Simulation summary

| compound | symmetry | case | theory | remark | bulk elastic modulus [GPa] | experimental value |
|---|---|---|---|---|---|---|
| Sr2AuO2I | R-3m | on the lattice of Ba2AuO2I | MACE-MPA-0 (machine-learned potential) | - | 20 | - |
| InGa5Te3Se3 | Cm | - | PET-OMat-S+D3(BJ) (machine-learned potential) | - | 25 | - |
| Y2Ga3 | Cmcm | - | r2SCAN | - | 77 | - |
| KSnS2 | R-3m | - | PET-OMAD-S (machine-learned potential) | - | 39 | - |
| Mg2Ni3As | R-3m | - | PET-OMat-S (machine-learned potential) | - | 116 | - |
| ZrSi5N8 | F-43m | - | SevenNet-0+D3(BJ) (machine-learned potential) | - | 308 | - |
| BaIn2O4 | R-3m | on the lattice of BaBi2O4 | r2SCAN+D3(BJ) | - | 35 | - |
| LaMg2Si2 | P-3m1 | - | BEEF-vdW | - | 56 | - |
| La2Au6Si | P-3m1 | - | r2SCAN | - | 100 | - |
| Li2S | P63/mmc | - | r2SCAN | - | 40 | Li2S (Fm-3m): bulk modulus 41 GPa |
| InCr4NiSe8 | F-43m | - | PBEsol | doubtful | 79 | - |
| Mn4Fe2GaSn | Pmmm | - | PBEsol | - | 163 | - |
| PtAg3 | Pm-3m | - | PET-OMAD-S (machine-learned potential) | - | 145 | - |
| Ca2W2N5 | C2/m | - | PET-OMAD-S (machine-learned potential) | - | 133 | - |
| MoNb2Si3Ge3 | C2 | - | SevenNet-l3i5 (machine-learned potential) | - | 144 | - |
| CdPbCl6 | R-3 | - | r2SCAN | - | 25 | - |
| HfMn2Ni9 | P4/mmm | - | PBEsol | - | 200 | - |
| HfAgZn2 | Fm-3m | on the lattice of LaAgZn2 | r2SCAN | - | 27 | - |
| Ti2Al3Ir3 | R-3m | - | PET-OMat-S (machine-learned potential) | - | 169 | - |
| K2Cu2CrTe4 | C2/m | - | PET-OMat-S (machine-learned potential) | - | 28 | - |
| BaPdRhGe2 | F222 | F222 order | MACE-MPA-0 (machine-learned potential) | - | 60 | - |
| IrAl5 | P4/mmm | - | PBEsol | - | 112 | - |
| Co3PdNi2 | P2/m | - | EAM (force field) | - | 171 | - |
| Co2CuAl | P4/mmm | - | EAM (force field) | - | 88 | - |
| Rb2ZnF2I2 | I4/mmm | - | PBEsol | - | 17 | - |
| Fe4Pt5Ni | P4/mmm | - | EAM (force field) | - | 213 | - |
| Li2HgSiSe4 | I-42m | - | MACE-MPA-0 (machine-learned potential) | - | 31 | - |
| Ba3SiS | Imma | - | SG4 | - | 29 | - |
| Mo2P | I4/mcm | - | HSE06 | - | 285 | - |
| Sr2HgSn | Pm-3m | - | PET-OMAD-S (machine-learned potential) | - | 32 | - |
| ε-InSe | P-6m2 | - | PBEsol+D3(BJ) | - | 35 | InSe (phase not stated): bulk modulus 24 GPa |
| Ag2Cu3 | I4/mmm | - | EAM (force field) | - | 117 | - |